Computed values

orthorhombic tridymite (SiO2) (space group C2221), +2.4% uniaxial strain along [100], other dimensions held
functional: DFT (PBE)
remark: without LO-TO splitting
highest optical phonon frequency at Γ: 1230 1/cm
observed: unstrained SiO2 (P42/mnm): highest zone-centre phonon = 966.2 cm⁻¹ (Raman)

HgMgSeTe (space group P3m1, #156), on the lattice of CdHgSeTe
functional: DFT (PBEsol)
remark: without LO-TO splitting
highest optical phonon frequency at Γ: 270 1/cm

SiTeZr (space group P4/nmm, #129), -2% uniaxial strain along [110]
functional: PBE+D3(BJ)
remark: without LO-TO splitting
highest optical phonon frequency at Γ: 342 1/cm

Pb2SSe (space group P4/mmm, #123)
functional: MACE-MPA-0 (machine-learned potential)
remark: without LO-TO splitting
highest optical phonon frequency at Γ: 91 1/cm